Computed values

According to r²SCAN, Mg3N2Zr (space group P-3m1, #164) has a net magnetic moment of 0.0 μB/atom.

At the r2SCAN+rVV10 level, Br6Li2Zr (space group P-31m, #162) shows a lowest optical vibration of 64 cm⁻¹, a highest vibration at Γ, with the longitudinal shift of 325 cm⁻¹ and a total width of the hyperbolic ranges of 139 cm⁻¹.

At the r²SCAN level, FeInO3 (space group R3m, #160) shows a largest atomic moment of 3.68 μB, a magnetisation of 0.00 T and a lead of parallel spins over the best other order of -283 meV per magnetic atom.

According to HSE, KS2Tl (space group I-42d, #122) has a theoretical least direct gap of 1.93 eV and a density of 4.15 g/cm³.

According to HSE, F14H20O7Si17 (space group P1, #1) has a theoretical band gap of 4.5 eV.

According to r2SCAN+D4, F5Hg3RhSe2 (space group C2/m, #12) has a volume of 18 Å³/atom.

According to HSE06, on the structure from r2SCAN, of the electrons alone, at long wavelengths, Cs2F4Hg (space group I4/mmm, #139) has a birefringence in HSE06 of 0.007 and a refractive index in HSE06 of 1.555.

According to HSE, Rb2TeI2Cl4 (space group C2/m) has a theoretical band gap of 2.5 eV.

At the r²SCAN level, CsNb3S6 (space group P-31m, #162) (remark: the magnetic order is undecided) shows a largest atomic moment of 0.19 μB, a magnetisation of 0.04 T, a size of the spin polarisation at Fermi level of 17 % and a lead of parallel spins over the best other order of 5 meV per magnetic atom.

According to r²SCAN, Li2CdSiO4 (space group I-42m) has an electronic permittivity by r2SCAN of 3.12.

According to GGA-PBEsol, AlNiSi (space group F-43m, #216) has a phonon-limited resistivity at 300 K along the best direction of 6.53 μΩ cm, a ratio of the highest to the lowest resistivity by direction of 1.00, a phonon-limited resistivity at 77 K by Ziman's formula of 0.58 μΩ cm, a rise of the phonon-limited resistivity with temperature at 300 K of 0.41 % per K, a Drude lifetime of the electrons at 300 K of 14.1 fs and a plasma energy in PBEsol of 7.30 eV.

According to BSE on r2SCAN, ClF5H2 (space group Cm, #8) has a depth of the Cl K edge's first peak under the conduction band by the Bethe-Salpeter equation of 7.6 eV.

At the r2SCAN+rVV10 with independent particles and HSE06's gap, at long wavelengths level, Br2Ca2CuP (space group P63/mmc, #194) shows a long-wave birefringence by independent particles of 0.261 and a long-wave refractive index by independent particles of 2.35.

According to r2SCAN+rVV10, TaO2I (space group Cmcm) has a density of 7.41 g/cm³, an energy above competing phases of -22 meV/atom and a cohesive energy of 6.25 eV/atom.

According to self-consistent phonons (a learned potential corrected by r2SCAN, on DFT's structure as the potential relaxed it when warm), As2CaZn2 (space group P-3m1, #164) (temperature: 300) has a lowest static frequency in the superlattice at 300 K by SCPH in a potential corrected to r2SCAN of 27 cm⁻¹, a static frequency of the softest mode that doubles the cell at 300 K by SCPH in a potential corrected to r2SCAN of 43 cm⁻¹, a static frequency of the lowest optical mode at Γ at 300 K by SCPH in a potential corrected to r2SCAN of 70 cm⁻¹, an anharmonicity σ at 300 K by SCPH in a potential corrected to r2SCAN of 0.26, a volume at 300 K by SCPH in a potential corrected to r2SCAN of 21.10 Å³ per atom and a vibrational free energy at 300 K by SCPH in a potential corrected to r2SCAN of -29.5 meV per atom. Experiment gives it a volume of 21.03 Å³/atom (diffraction).

According to r²SCAN, KBe4SiAs2 (space group P4/mmm) has a formation energy of -0.2 eV/atom.